Compound	Space group	Case	Method	Volume [Å³ per atom]	experimental value
Al2Ti2W	C2/m	+1.2% biaxial strain in the (001) plane	HSEsol	15.8	-
CaK2Se2	P-3m1	+1.6% biaxial strain in the (10-10) plane	PET-OMat-S (machine-learned potential)	33.1	-
monoclinic barium bismuthate	C2/m	+1.5% uniaxial strain along [001]	PET-OMat-S (machine-learned potential)	17.3	unstrained BaBiO3 (C2/m): volume = 16.35 Å³/atom (diffraction)
CsPrS2	R-3m	-	BEEF-vdW	32.4	-
N3RuSr	Cmcm	-	PBEsol	14.4	-
VHfS2Se2	C2/m	-	rev-vdW-DF2	20.8	-
ordered Zn0.5Cd0.5GePAs	C2	-	r²SCAN	22.5	-
ordered MgSi0.25Ge0.75P0.5As1.5	P1	+1.5% uniaxial strain along [001]	PBEsol	23.7	-
CaNiSi2	P63/mmc	-	TM	16.8	-
Se3Te5Ti3V	P3m1	-	r²SCAN+rVV10	25.6	-
C26H28N4O2	P21/c	at 1 GPa	r²SCAN+D3(BJ)	8.2	C26H28N4O2 (P21/c) at ambient pressure: volume = 9.32 Å³/atom (243 K, diffraction)
AgFPbSe	P4/nmm	-	vdW-DF3-opt1	19.8	-